{"formula": "TlFeS2 (thallium iron sulfide)", "sg": "No. 12", "xc": "r2SCAN+rVV10", "V/N [Å3/atom]": 23, "lab value": "volume 23.69 Å³/atom (diffraction)"}